Computed values

orthorhombic Al2Se4Yb (No. 66) was studied in HSE06, where its calculated bandgap energy equals 2.86 eV.
Within r2SCAN+rVV10, hexagonal S3Se3Sn3TaTi2(0001) surface (No. 173) is found to have a surface energy σ of 0.36 J/m2.
Within r2SCAN+rVV10, monoclinic Ag8Cd3InCmSn3Te12S4 (No. 6) is found to have a formation enthalpy of -0.36 eV atom⁻¹.
Within r²SCAN, cubic Ac3S4(211) surface (No. 220) is found to have a surface energy σ of 0.68 J/m2.
When Sr3Sn2O7 (Cmcm) is measured, the volume is 14.12 Å³/atom (diffraction). Sr3Sn2O7 (Cmcm) was studied in HSE06, where its V/N equals 14.1 A^3/atom.
rhombohedral Cd20Li3Se24V (No. 146) was studied in r2SCAN+rVV10, where its V/N equals 27.5 A^3/atom.
cubic Mn2O7Sc2(110) surface (No. 227) was studied in r²SCAN (remark: may be polar), where its surface energy σ equals 1.66 J/m2.
Within vdW-DF-cx, rhombohedral BeBi12CaTe21 (No. 146) is found to have a formation enthalpy of -0.25 eV atom⁻¹.
trigonal Li2S2V (No. 164) (element: V) was studied in r2SCAN+U+V (U and V by linear response), where its largest magnetic moment on any atom calculated with r2SCAN+U+V equals 2.57 Bohr magnetons.
Within HSE06, orthorhombic Be3Te4Zn (No. 31) is found to have a V/N of 23.9 A^3/atom.
Within HSE06, Cu12Zn6ZrGe5Se24 (C2) is found to have a formation enthalpy of -0.54 eV atom⁻¹.
Within r²SCAN, MgMoN2 (P-6m2) is found to have a magnetization M of 0.00 μ_B/atom.